First-principles data

tetragonal plumbous bromide (PbBr2) in No. 136 / r²SCAN / average volume per atom 38.6 Å3/atom; vs measured: PbBr2 (Pnma): volume 30.32 Å³/atom (diffraction)
AlGa5P6 in Cm, +1% biaxial strain in the (100) plane / GGA-PBE / average volume per atom 21.2 Å3/atom
monoclinic aluminum gallium oxide (AlGa3O6) in No. 8 / GFN1-xTB (tight binding) / average volume per atom 11.1 Å3/atom
tetragonal cadmium copper oxide (CdCuO2) in No. 123 / rev-vdW-DF2 / average volume per atom 11.7 Å3/atom
cubic scandium tin boride (Sc3SnB) in No. 221, at 6 GPa / r2SCAN+rVV10 / average volume per atom 18.8 Å3/atom; vs measured: Sc3SnB (Pm-3m) at ambient pressure: volume 19.10 Å³/atom (diffraction)
orthorhombic cobalt vanadium oxide (CoVO4) in No. 65 / MACE-MPA-0 (machine-learned potential) / average volume per atom 10.3 Å3/atom
quartz-type germanium(IV) oxide / PET-OMat-S (machine-learned potential) / average volume per atom 14.4 Å3/atom; vs measured: volume 13.53 Å³/atom (diffraction)
monoclinic niobium platinum selenide (NbPtSe4) in No. 10 / PBE+D3(BJ) / average volume per atom 21.3 Å3/atom
monoclinic tantalum tungsten hafnium carbide (Ta2W2HfC5) in No. 5, at 8 GPa / GGA-PBEsol / average volume per atom 10.9 Å3/atom
monoclinic Li2MnO2F in No. 9, -1% biaxial strain in the (001) plane / GGA-PBEsol / average volume per atom 8.6 Å3/atom
beta-trisilicon tetranitride, +1.2% biaxial strain in the (0001) plane / GFN1-xTB (tight binding) / average volume per atom 11.5 Å3/atom; vs measured: unstrained Si3N4 (P63/m): volume 10.39 Å³/atom (200 K, diffraction)
tetragonal molybdenum tungsten oxide (MoWO6) in No. 123, +1% biaxial strain in the (001) plane / PET-OMat-S (machine-learned potential) / average volume per atom 14.4 Å3/atom
tetragonal lead hafnium titanium oxide (Pb2HfTiO6) in No. 123 / GGA-PBE / average volume per atom 13.5 Å3/atom
hexagonal Ni2AsSb in No. 187, at 4 GPa / SevenNet-l3i5 (machine-learned potential) / average volume per atom 15.6 Å3/atom
orthorhombic tin titanium oxide (SnTiO3) in No. 38 / GGA-PBEsol / average volume per atom 12.4 Å3/atom
trigonal PbGeCO in No. 156 / GGA-PBEsol / average volume per atom 16.3 Å3/atom